First-principles data

AlWCO (P3m1) (on the lattice of AlWCN) was studied in GGA-PBEsol, where its mean nearest-neighbour distance equals 1.924 Å and its average distance from the O site to its 4 nearest neighbors equals 1.936 Å.
Within EAM (force field), CuTi (P-6m2) (remark: doubtful: it relaxed to a cell whose proportions differ from the given one's by over 8%; without LO-TO splitting) is found to have a highest optical phonon frequency at Γ of 282 cm⁻¹.
Within GGA-PBE, AlN (aluminum nitride) (F-43m) (at 3 GPa) is found to have a computed band gap E_g of 3.3 eV. In experiments on AlN (zinc blende, F-43m) at ambient pressure, the band gap is 5.34 eV (indirect).
Si7Ge4Sn3 (Cm) (+2.4% biaxial strain in the (010) plane) was studied in PET-OMat-S (machine-learned potential), where its cell volume per atom equals 25 Å³ per atom.
AlGa2In3N6 (Cm) was studied in PET-MAD-S 1.6 (machine-learned potential), where its bulk modulus K equals 165 GPa.
monoclinic zirconia (P21/c) (+0.75% biaxial strain in the (001) plane) was studied in rigid-ion Morse (force field), where its cell volume per atom equals 12 Å³ per atom. In experiments on unstrained ZrO2 (P21/c), the volume is 11.88 Å³/atom (diffraction).
Ag5Pt (P-3m1) was studied in GGA-PBEsol, where its mean density of states in a window of roughly ±0.2 eV centred on E_F equals 0.301 states/eV per atom.
Al2LaO6Y (R32) (-1% uniaxial strain along [0001]) was studied in GGA-PBE, where its a equals 5.380 Å, its length of lattice vector c equals 12.89 Å, its density ρ equals 5.825 g/cm^3, its mean nearest-neighbour distance equals 2.003 Å, its distance from aluminum to the closest atom in its first coordination shell equals 1.907 Å and its largest Al–ligand distance in the first coordination shell equals 1.932 Å.